Experimentally, La7Ir3 (P63mc) has a = 10.238, c = 6.469 Å (hexagonal Th7Fe3 type, diffraction). When La7Ir3 (P6_3mc, No. 186) is calculated with r²SCAN, the unit cell dimension a is 10.15 angstrom and the c is 6.620 angstrom.
We ran TM on the (010) surface of ScInAl2N4 (C2/m) (6.1 Å film) and found that its electron affinity (EA) is 3.6 eV.